Computed values

Task: estimate the vdW-DF-cx result for HfCs2F6 (space group P-3m1).
Answer: E_form -3.54 eV/atom

Q: What does revPBE+D3 give for Sn2Mn (space group I4/mcm)?
A: The E_form is -0.09 eV/atom.
Experimentally, Sn2Mn (I4/mcm) has a formation enthalpy of -27.4 kJ/mol (tetragonal, 298 K).

Q: What does LAK give for La2MgTiO6 (space group P21/c)?
A: The E_form is -3.57 eV/atom.

Task: estimate the LAK result for bixbyite Y2O3.
Answer: E_form -3.85 eV/atom
In the lab, Y2O3 (Ia-3) shows a formation enthalpy of -1907 kJ/mol (298 K).

Task: estimate the revPBE result for double perovskite EuBa2SbO6.
Answer: E_form -2.29 eV/atom

Q: What does r²SCAN+D4 give for Ba2YInTe5 (space group Cmc21)?
A: The E_form is -1.58 eV/atom.

Task: estimate the RPBE result for demicheleite-(Br) (BiSBr) (remark: it relaxed far from the starting structure).
Answer: E_form -0.54 eV/atom
Experimentally, it has a formation enthalpy of -168.2 kJ/mol (powder, 298 K, decomposition pressure measurements).

Q: What does optB86b-vdW give for B2 PtSc?
A: The E_form is -1.26 eV/atom.
In experiments on it, the formation enthalpy is -209.6 kJ/mol, or -1.086 eV/atom.

Q: What does BLYP give for Ba3Zr2S7 (space group P42/mnm)?
A: The E_form is -1.99 eV/atom.

Task: estimate the MACE-MPA-0 (a learned potential that was trained on PBE), at its own relaxed structure and not DFT's result for Si-wadeite (K2Si4O9).
Answer: E_form -2.57 eV/atom
Measurements on K2Si4O9 (phase not stated) find a formation enthalpy of -4315.8 kJ/mol (298 K).

Task: estimate the PBE result for AlPd2 (space group Pnma).
Answer: E_form -0.82 eV/atom

Q: What does optB86b-vdW give for scheelite-type MoCaO4 (space group I4_1/a)?
A: The E_form is -2.72 eV/atom.
Experiment gives it a formation enthalpy of -1541.4 kJ/mol (single crystal, 298 K).